Rb4PbO4 in P-1 by r²SCAN -> volume per atom 23.4 A^3/atom
trigonal BaZnO2 (barium zinc oxide) in P3_121, (10-10)-oriented surface by r2SCAN+rVV10 -> surface energy σ 1.15 J m⁻²
hexagonal Rh6LiAs4 in P-6m2 by r²SCAN -> total magnetic moment per atom 0.00 μB/atom
tetragonal Ni2RbSe2(001) surface in I4/mmm by GGA-PBE -> surface energy σ 0.27 J m⁻²
Si: silicon with 1 As added and 3 Si removed, in charge state −2, structure 5efd0b by PBEsol -> ΔE vs. initial structure 0.28 eV
monoclinic LiGe2N3 in C2/m by r²SCAN -> computed band gap 1.83 eV; vs experiment: LiGe2N3 (Cmc21): band gap = 4.16 eV
monoclinic BaAsS3 in P2_1/c by r2SCAN+rVV10 -> energy relative to competing phases 47 meV atom⁻¹
tetragonal TiCu4S4 in I-42m by HSE06+D3 -> total magnetic moment per atom 0.00 μB/atom
K2ZnS2 in Ibam, ion: Zn, by: vacancy, directions: 1 by r2SCAN (on a learned potential's structures, which DFT didn't relax again where its forces were small, with any size correction from that potential's own relaxations) -> Em(V_Zn) 1.13 eV
TaOI2 in C2/m by HSE06 -> computed band gap 1.68 eV
D022 Ga3Ta(001) surface by r²SCAN -> surface energy σ 1.36 J m⁻²
tetragonal MgLa2Ge2(201) surface in P4/mbm by r²SCAN -> work function φ 3.29 eV
rhombohedral WTi2B6 in R-3m by r²SCAN -> ΔEf -0.83 eV/atom
LiCaRu4P4 in Cmmm by r²SCAN -> total magnetic moment per atom 0.00 μB/atom
Os(0001) with a lattice strain of +2% (270 °C, 10000 Pa) by PBE -> E_exch with layer 2 (minimum) 0.00 eV, activation energy for O + H 1.63 eV, OH + H reaction barrier 0.86 eV, log10 t_clean (t_clean in seconds) 1.48
hexagonal GaZnNi3Ba in P-6m2 by r²SCAN -> crystal density 7.60 g/cc, E_coh 3.59 eV/atom, total DOS at the Fermi energy 0.416 per eV per atom
ScAlO3 perovskite in Pnma by evGW0 from r2SCAN -> minimum direct band gap (evGW0) 8.33 eV
TiOF in P21/c by r2SCAN+D4 -> ΔEf -3.41 eV/atom
epsilon-tantalum(III) nitride in P-62m by r2SCAN+rVV10 -> total magnetic moment per atom 0.00 μB/atom
tetragonal In3Zr(110) surface in I4/mmm by r2SCAN+rVV10 -> surface energy σ 1.19 J m⁻²
GaAs: GaAs with 3 As removed, in charge state −1, structure 77fd20 by r²SCAN -> ΔE vs. initial structure -0.43 eV
orthorhombic TiTeSe4 in Cmcm by optB86b-vdW -> volume per atom 25.9 A^3/atom
FeB-type NiY in Pnma by r²SCAN -> crystal density 6.10 g/cc, energy relative to competing phases -44 meV atom⁻¹, E_coh 4.76 eV/atom, total DOS at the Fermi energy 0.70 per eV per atom
La3SbS3 in R3c by r2SCAN+rVV10 -> total magnetic moment per atom 0.00 μB/atom